With SG4, we obtain for AsBa$_{4}$In$_{4}$P$_{3}$ (Pm, #6) (remark: doubtful: it includes the strain energy of another functional's geometry) a formation energy of -0.76 eV per atom.

Calculations on TaZr$_{3}$Co$_{4}$ intermetallic (Pmmm, #47) with BEEF-vdW (remark: doubtful: it includes the strain energy of another functional's geometry) yield a formation energy of -0.22 eV per atom.

Calculations on RuPd3Ir2Si3 (Ima2) with DFT-HSE06 (remark: doubtful: it includes the strain energy of another functional's geometry) yield a formation energy of -0.63 eV per atom.

With MACE-MPA-0 (machine-learned potential), we obtain for WC (tungsten carbide) (P4/nmm, #129) a formation energy of 0.24 eV per atom. Experiment gives WC (P-6m2) a formation enthalpy of -37.7 kJ/mol (298 K).

Calculations on SnMoSe$_{4}$ (tin molybdenum selenide) (C2/m, #12) with r2SCAN+rVV10 yield a formation energy of -0.38 eV per atom.

Calculations on Mo$_{2}$FeGaN (molybdenum iron gallium nitride) (P4/mmm, #123) with PET-OMat-S (machine-learned potential) yield a formation energy of -0.21 eV per atom.

With DFT-PBEsol, we obtain for Ca$_{2}$In intermetallic (P$\bar{6}$2m, #189) a formation energy of -0.38 eV per atom.

Calculations on CaBi3Fe3TiO12 (R3) with BEEF-vdW (remark: doubtful: it includes the strain energy of another functional's geometry) yield a formation energy of -1.70 eV per atom.

With DFT-r2SCAN, we obtain for Nb$_{3}$Ga$_{2}$ intermetallic (P4/mbm, #127) a formation energy of -0.45 eV per atom.

With rVV10, we obtain for USb (uranium antimonide) (P6$_{3}$/mmc, #194) (starting prototype: wurtzite) a formation energy of 0.09 eV per atom. In the lab, USb (Fm-3m) shows a formation enthalpy of -138.1 kJ/mol (298.15 K, National Bureau of Standards selected thermochemical value).

With r2SCAN+D3(BJ), we obtain for S$_{5}$TaTe$_{3}$W$_{3}$ (P3m1, #156) a formation energy of -0.66 eV per atom.

With MACE-MPA-0 (machine-learned potential), we obtain for CuAsS2 (R3m) a formation energy of -0.04 eV per atom.

With WC, we obtain for MgLaFe$_{2}$Sb$_{2}$ (magnesium lanthanum iron antimonide) (P$\bar{3}$m1, #164) (remark: doubtful) a formation energy of -0.28 eV per atom.

With AM05, we obtain for Cu8Ge (I4/mmm) (remark: doubtful: it includes the strain energy of another functional's geometry) a formation energy of -0.02 eV per atom.

With MACE-MPA-0 (machine-learned potential), we obtain for Sc$_{5}$In$_{3}$ intermetallic (C2/m, #12) (remark: doubtful) a formation energy of -0.36 eV per atom.

Calculations on LiZr$_{3}$C$_{2}$ (lithium zirconium carbide) (P6$_{3}$/mmc, #194) with DFT-PBEsol yield a formation energy of -0.59 eV per atom.